Calculated properties

CuMgAs (copper magnesium arsenide) (space group P6₃mc) was studied in HSEsol, where its volume equals 19.2 Å³ per atom. Experiment gives CuMgAs (P4/nmm) a volume of 16.31 Å³/atom (diffraction). Ga₄As₃Bi (space group Amm2) was studied in AM05, where its volume equals 25.0 Å³ per atom. Within HSEsol, W2RuN (space group P-6m2) is found to have a volume of 12.1 Å³ per atom. Within HISS, AgBTe₂ (space group C2/m) is found to have a volume of 25.0 Å³ per atom. Within hybrid DFT (HSE06), intermetallic IrPb (space group Cmcm) is found to have a volume of 20.7 Å³ per atom. When IrPb (P63/mmc) is measured, the volume is 19.21 Å³/atom (diffraction). Within DFT-LDA, H (space group P6₃/mmc) (at 2 GPa) is found to have a volume of 5.9 Å³ per atom. Within SOGGA11, Zr₂As (zirconium arsenide) (space group I4/mmm) is found to have a volume of 20.0 Å³ per atom. Within DFT (r2SCAN), ordered Ta₀.₅Nb₁.₅Au₃ (space group Amm2) is found to have a volume of 17.4 Å³ per atom. ordered In₀.₂Ga₀.₄Al₀.₄As (space group I4̄m2) (+1.5% uniaxial strain along [110]) was studied in DFT (PBEsol), where its volume equals 23.9 Å³ per atom. ordered Ta₀.₇₅Nb₀.₂₅AsP (space group P1) was studied in hybrid DFT (HSE06), where its volume equals 16.8 Å³ per atom. LiZrSe₂ (lithium zirconium selenide) (space group P3̄m1) (+1.5% uniaxial strain along [0001]) was studied in MACE-MPA-0 (machine-learned potential), where its volume equals 20.5 Å³ per atom. Within LAK, VMoAs₂ (vanadium molybdenum arsenide) (space group P3̄m1) is found to have a volume of 15.9 Å³ per atom. Within DFT (PBEsol), PtPbS (platinum lead sulfide) (space group Pca2₁) is found to have a volume of 20.1 Å³ per atom. intermetallic NbPt₃ (space group Pm3̄m) was studied in hybrid DFT (HSE06), where its volume equals 15.5 Å³ per atom. In experiments on NbPt3 (P21/m), the volume is 15.35 Å³/atom (diffraction). Within MACE-MPA-0 (machine-learned potential), K₂AgOBr (space group P4/mmm) is found to have a volume of 26.6 Å³ per atom. intermetallic TaRh (space group P4/nmm) was studied in DFT (r2SCAN), where its volume equals 16.1 Å³ per atom. wurtzite MgSe (space group P63mc) (+0.75% uniaxial strain along [1-100]) was studied in DFT-LDA, where its volume equals 25.3 Å³ per atom. SnSi4C (space group Cm) was studied in hybrid DFT (HSE06), where its volume equals 18.6 Å³ per atom. alpha-BaHfP₂O₈ was studied in DFT (PBEsol), where its volume equals 14.8 Å³ per atom. Within DFT (r2SCAN), intermetallic SrAu₂AlSn (space group Imm2) is found to have a volume of 23.4 Å³ per atom. Within hybrid DFT (HSE06), LiFeSn₂O₆ (lithium iron tin oxide) (space group R3) (remark: not the ground state) is found to have a volume of 11.1 Å³ per atom. Within hybrid DFT (HSE06), intermetallic Ni₃Sn (space group I4/mmm) is found to have a volume of 12.5 Å³ per atom. Experiment gives Ni3Sn (Fm-3m) a volume of 13.37 Å³/atom (diffraction). Within r2SCAN+rVV10, ordered Cd₀.₆Zn₀.₄Se₀.₂S₀.₂Te₀.₆ (space group Cm) is found to have a volume of 28.4 Å³ per atom. L12 TiAl₃ (space group Pm3̄m) was studied in DFT-LDA, where its volume equals 14.9 Å³ per atom. LiLa2AgO2Se2 (space group P-4m2) was studied in DFT (PBEsol), where its volume equals 18.8 Å³ per atom. Within HSE03, Pb₂SnNbO₆ (lead tin niobium oxide) (space group R3m) is found to have a volume of 14.7 Å³ per atom. InScO₂ (indium scandium oxide) (space group C2/m) was studied in r2SCAN+D3(BJ), where its volume equals 15.1 Å³ per atom. Within LAK, Sb₂Se₃ (space group P2₁/m) is found to have a volume of 32.1 Å³ per atom. In the lab, Sb2Se3 (Pnma) shows a volume of 27.09 Å³/atom (diffraction). Within DFT (r2SCAN), WAlO₄ (tungsten aluminum oxide) (space group C2/m) is found to have a volume of 9.9 Å³ per atom. As measured, WAlO4 (C2/m) has a volume of 9.78 Å³/atom (diffraction). Within PET-MAD-S 1.6 (machine-learned potential), Zn₃GeN (space group Pm3̄m) is found to have a volume of 14.1 Å³ per atom. Within DFT (PBEsol), ordered Mg₀.₆Zn₀.₄S₀.₄Se₀.₂Te₀.₄ (space group Cm) is found to have a volume of 25.3 Å³ per atom. Li₂AlCoO₄ (lithium aluminum cobalt oxide) (space group P2/m) was studied in PET-OMat-S (machine-learned potential), where its volume equals 8.2 Å³ per atom.